Computed values

scheelite-type LuVO4, [100]–[001] shear strain: +1.5% by r2SCAN (remark: without LO-TO splitting) -> maximum zone-center phonon frequency (no LO-TO splitting) 843 cm-1 [experiment: unstrained LuVO4 (I41/a): highest zone-centre phonon 830 cm⁻¹ (Raman)]
In3AlAs2Sb2 (space group Cmm2), -1% uniaxial strain along [010] by BEEF-vdW (remark: without LO-TO splitting) -> maximum zone-center phonon frequency (no LO-TO splitting) 292 cm-1
tetragonal Sn4Se5 (space group I4/m) by HSE06 (remark: without LO-TO splitting) -> maximum zone-center phonon frequency (no LO-TO splitting) 147 cm-1
Fe4Ir (space group I4/m), +3% uniaxial strain along [110], other dimensions held by r2SCAN (remark: without LO-TO splitting) -> maximum zone-center phonon frequency (no LO-TO splitting) 289 cm-1
tetragonal Mn2As (space group P4/nmm), uniaxially strained by +1% along [100] by r2SCAN (remark: without LO-TO splitting) -> maximum zone-center phonon frequency (no LO-TO splitting) 265 cm-1
MoPt (space group P-6m2), on the lattice of MoRu by HSE06 (remark: without LO-TO splitting) -> maximum zone-center phonon frequency (no LO-TO splitting) 249 cm-1
orthorhombic Ba5SSe4 (space group Immm), uniaxially strained by +0.8% along [010] by PBEsol (remark: without LO-TO splitting) -> maximum zone-center phonon frequency (no LO-TO splitting) 192 cm-1
tetragonal Pd3Au (space group I4/mmm), P = 2 GPa by EAM (force field) (remark: without LO-TO splitting) -> maximum zone-center phonon frequency (no LO-TO splitting) 195 cm-1
LiZn2GaSe4 (space group I-42m) by PBEsol (remark: without LO-TO splitting) -> maximum zone-center phonon frequency (no LO-TO splitting) 370 cm-1
orthorhombic La3Zn2Si (space group Cmmm) by PET-OMat-S (machine-learned potential) (remark: without LO-TO splitting) -> maximum zone-center phonon frequency (no LO-TO splitting) 231 cm-1
tetragonal Hf4ZrCu (space group P4/mmm) by SevenNet-l3i5 (machine-learned potential) (remark: without LO-TO splitting) -> maximum zone-center phonon frequency (no LO-TO splitting) 128 cm-1
inverse perovskite Sc3InN by HSE06 (remark: without LO-TO splitting) -> maximum zone-center phonon frequency (no LO-TO splitting) 478 cm-1
orthorhombic Hf2CrN3 (space group Immm), (001) in-plane biaxial strain of -0.75% by MACE-MPA-0 (machine-learned potential) (remark: without LO-TO splitting) -> maximum zone-center phonon frequency (no LO-TO splitting) 517 cm-1
rhombohedral Zn5S2Se2Te (space group R3m), (10-10) in-plane biaxial strain of +1.5% by PBEsol (remark: without LO-TO splitting) -> maximum zone-center phonon frequency (no LO-TO splitting) 317 cm-1
1T-HfSe2, uniaxially strained by -0.5% along [0001] by r2SCAN+D3(BJ) (remark: without LO-TO splitting) -> maximum zone-center phonon frequency (no LO-TO splitting) 223 cm-1
monoclinic LiReCl6 (space group C2/m) by r2SCAN+rVV10 (remark: without LO-TO splitting) -> maximum zone-center phonon frequency (no LO-TO splitting) 379 cm-1
RbPbTlBr6 (space group P312), +0.75% biaxial strain in the (11-20) plane by PBEsol (remark: without LO-TO splitting) -> maximum zone-center phonon frequency (no LO-TO splitting) 145 cm-1
A15 Cr3Pt, P = 6 GPa by PET-MAD-S 1.6 (machine-learned potential) (remark: without LO-TO splitting) -> maximum zone-center phonon frequency (no LO-TO splitting) 246 cm-1
cubic Ca2PdAu (space group Fm-3m), ε_biax = +1% in the (110) plane, all other strains zero by r2SCAN (remark: without LO-TO splitting) -> maximum zone-center phonon frequency (no LO-TO splitting) 209 cm-1
monoclinic SrCaCdTeO6 (space group Cm) by HSE06 (remark: without LO-TO splitting) -> maximum zone-center phonon frequency (no LO-TO splitting) 746 cm-1
NaH2N (space group P-421m), -1% biaxial strain in the (001) plane by r2SCAN+D3(BJ) (remark: without LO-TO splitting) -> maximum zone-center phonon frequency (no LO-TO splitting) 3390 cm-1 [experiment: unstrained NaH2N (Fddd): highest zone-centre phonon 3258 cm⁻¹ (powder, 295 K, Raman spectroscopy)]
tetragonal In2Al2PAs3 (space group P-4m2), (110) in-plane biaxial strain of +1% by HSE06 (remark: without LO-TO splitting) -> maximum zone-center phonon frequency (no LO-TO splitting) 375 cm-1
monoclinic PbCd3S4 (space group Cm), (100) in-plane biaxial strain of +1% by HSE06 (remark: without LO-TO splitting) -> maximum zone-center phonon frequency (no LO-TO splitting) 303 cm-1
tetragonal HfTa2WO10 (space group P4mm), [110]–[001] shear strain: +3.6% by CHGNet 0.3.0 (machine-learned potential) (remark: without LO-TO splitting) -> maximum zone-center phonon frequency (no LO-TO splitting) 955 cm-1